Simulation summary

At the HSE03 level, tetragonal NaKNiF4 in I4mm (remark: doubtful: the step to a band edge, which was taken from another method's bands, may not hold here) shows a computed band gap of 5.15 eV.
At the PBE+U level, EuPt5Sn in R-3 shows a volume of 19.1 Å³ per atom.
At the r2SCAN level, In3P2As in I-4m2 (-1.6% biaxial strain in the (100) plane) shows a mean electron effective mass of 0.06 electron masses.
At the PBE level, a sheet of NbOSe shows a density of states within about 0.2 eV of the Fermi level of 1.204 states/eV per atom.
According to WC, orthorhombic ZrSnSe4 in Cmmm has a density of states within about 0.2 eV of the Fermi level of 0.202 states/eV per atom.
According to SCAN, hexagonal MnS in P63/mmc (on the lattice of MnSe) (remark: doubtful: it relaxed to a cell whose proportions differ from the given one's by over 8%) has a net magnetic moment of 2.50 μB per atom.
According to PBE, ZrTaSi2 in Immm has a density of states within about 0.2 eV of the Fermi level of 0.454 states/eV per atom and a mean Fermi velocity of 6.220 10⁵ m/s.
According to PBE, trigonal ZnHgSTe in P3m1 has a formation energy of -0.33 eV per atom.
When unstrained Bi2Te3 (rhombohedral tetradymite, R-3m) is measured, the band gap is 0.15 eV (spectroscopy). At the PBE level, rhombohedral Bi2Te3 in R-3m (+2% biaxial strain in the (0001) plane) shows a computed band gap of 0.16 eV.
According to PBE, antifluorite Li2Te in Fm-3m has a lowest optical phonon at the zone centre (negative if imaginary) of 243.3 cm⁻¹, a mean electronic relative permittivity of 4.969, a long-wavelength refractive index (mean over directions) of 2.229 and a birefringence (extraordinary less ordinary index) of 0.000.
According to PBE, orthorhombic CoNi3Si8 in Pmmm (+1% biaxial strain in the (001) plane) has a lattice constant a of 3.867 Å, a lattice constant b of 5.455 Å, a lattice constant c of 7.598 Å, a density of 4.763 g/cm³, a mean distance to the nearest neighbour of 2.333 Å and a shortest distance from Si to its first shell of neighbours of 2.317 Å.
According to MACE-MPA-0 (machine-learned potential), rhombohedral La2ScAlO6 in R-3 has a formation energy of -3.56 eV per atom.
According to rev-vdW-DF2, monoclinic Zr2Ti2NbN5 in C2/m (-3% biaxial strain in the (001) plane, other dimensions held) has a density of states within about 0.2 eV of the Fermi level of 0.374 states/eV per atom, an energy relative to the unstrained cell of 42.67 meV/atom and a mean in-plane stress, positive in tension of -22.77 GPa.
At the Stillinger-Weber (force field) level, trigonal CdZnSSe in P3m1 shows a volume of 23.6 Å³ per atom.
At the PET-MAD-S 1.6 (machine-learned potential) level, orthorhombic Pb3S2Se in Immm (+0.75% uniaxial strain along [100]) shows an energy relative to the unstrained cell of 0.242 meV/atom and a uniaxial stress, positive in tension of 0.374 GPa.
According to MACE-MPA-0 (machine-learned potential), FeCoSn2 in P6/mmm (+3.6% biaxial strain in the (0001) plane) has a volume of 18.4 Å³ per atom.
According to PBE, elpasolite K2NaAlF6 (+1% biaxial strain in the (111) plane) has a mean electron effective mass of 0.54 electron masses.
At the PBE+D3 level, inverse perovskite LiBaH3 shows a volume of 12.5 Å³ per atom.
According to PBE, Zr2Ti3N5 in R-3m (+0.5% biaxial strain in the (0001) plane) has a density of states within about 0.2 eV of the Fermi level of 0.410 states/eV per atom, an energy relative to the unstrained cell of 0.673 meV/atom and a mean in-plane stress, positive in tension of 2.213 GPa.
At the PBEsol level, tetragonal KSn2Cl5 in I4/mcm (at 4 GPa) shows a mean electron effective mass of 0.41 electron masses.
According to PET-MAD-S 1.6 (machine-learned potential), trigonal Ga5AlN4As2 in P3m1 has an elastic constant C44 of 56.42 GPa, a Poisson's ratio (Hill average) of 0.293, a Vickers hardness (empirical estimate) of 8.849 GPa, a longitudinal speed of sound in a polycrystal of 6.014 km/s, a transverse speed of sound in a polycrystal of 3.254 km/s and an elastic Debye temperature of 443.0 K.
At the PBEsol level, monoclinic HfGeSiO6 in P2 (remark: doubtful) shows a hole mass (harmonic mean over directions) of 2.572 m_e.
At the SCAN level, WSTe in P-3m1 (P-3m1 order with 15% unlike pairs) (remark: doubtful: it includes the strain energy of another functional's geometry) shows a formation energy of -0.34 eV per atom.
According to WC, rhombohedral CrF3 in R-3c has a net magnetic moment of 0.75 μB per atom.